Computed values

Task: estimate the PET-OMAD-S (machine-learned potential) result for GaN.
Answer: Hill shear modulus 102.3 GPa, Hill Young's modulus EH 258.6 GPa, single-crystal elastic constant C11 333.3 GPa, single-crystal elastic constant C12 130.2 GPa, single-crystal elastic constant C13 86.58 GPa and single-crystal elastic constant C33 366.8 GPa
As measured, it has a shear modulus of 121 GPa (hexagonal, Voigt average of measured single-crystal stiffnesses), a Young's modulus of 308 GPa (single crystal), a C11 of 390 GPa (single crystal, 300 K), a C12 of 141 GPa (wurtzite, 300 K), a C13 of 106 GPa (single crystal, 300 K) and a C33 of 398 GPa (single crystal, 300 K).

Task: estimate the SevenNet-0 (machine-learned potential) result for cubic CsTlF3 (space group Pm-3m).
Answer: Hill shear modulus 15.75 GPa, Hill Young's modulus EH 41.61 GPa, single-crystal elastic constant C11 67.97 GPa, single-crystal elastic constant C12 24.02 GPa, single-crystal elastic constant C44 12.58 GPa and ν (Hill average) 0.321

Task: estimate the hybrid DFT (HSE06) result for monoclinic ordered Hf0.5Zr0.5O2 (space group P2_1).
Answer: computed smallest valence-to-conduction band gap at the same k-point 5.900 eV

Q: What does SevenNet-0 (machine-learned potential) give for tetragonal PbTi2SnO6 (space group P4/mmm) (under 3 GPa)?
A: The V/N is 12.2 Å³ per atom.

Task: estimate the DFT (PBE) result for tetragonal Pt2LiZn (space group P4/mmm).
Answer: computed VBM–CBM gap 0.00 eV

Q: What does DFT (PBE) give for VF2 (space group P42/mnm) (+1% biaxial strain in the (001) plane)?
A: The strain along the (001) plane normal is -0.841 %.

Task: estimate the HSE06@PBE result for orthorhombic HfZrSi2O8 (space group C222).
Answer: computed smallest valence-to-conduction band gap at the same k-point 5.478 eV

Task: estimate the PBE+D3(BJ) result for Mg2PCl (space group R3m).
Answer: single-crystal elastic constant C33 33.49 GPa and single-crystal elastic constant C44 10.96 GPa

Q: What does DFT (PBEsol) give for orthorhombic Zr2CN (space group Pmmn)?
A: The E − E(Fmmm) is 1.17 meV/atom.

Q: What does PBE+D3(BJ) give for orthorhombic AlB7N8 (space group Cmm2) (remark: doubtful)?
A: The electron band mass is 0.79 m_0.

Q: What does BLYP give for tetragonal ZrTiCo2Bi2 (space group P-4m2)?
A: The V/N is 20.2 Å³ per atom.

Task: estimate the GFN1-xTB (tight binding) result for trigonal Al6PAs5 (space group P3m1).
Answer: Hill shear modulus 29.32 GPa, Hill Young's modulus EH 76.97 GPa, single-crystal elastic constant C11 115.0 GPa, single-crystal elastic constant C12 49.38 GPa, single-crystal elastic constant C13 41.25 GPa and single-crystal elastic constant C33 122.0 GPa

Q: What does DFT (PBEsol) give for monoclinic ordered PtSe0.5Te1.5 (space group C2/m)?
A: The V/N is 23.2 Å³ per atom.

Task: estimate the rVV10 result for hexagonal AlB5As6 (space group P-62m).
Answer: formation enthalpy 0.43 eV/atom

Task: estimate the HSE06@PBE result for trigonal ordered MoS0.5Se1.5 (space group P3m1) (biaxially strained by +1.5% in the (0001) plane, cell otherwise fixed).
Answer: computed smallest valence-to-conduction band gap at the same k-point 1.498 eV

Q: What does DFT (r2SCAN) give for tetragonal RbKO (space group P4/nmm) (remark: doubtful)?
A: The hole effective mass (harmonic mean over directions) is 3.663 m_0.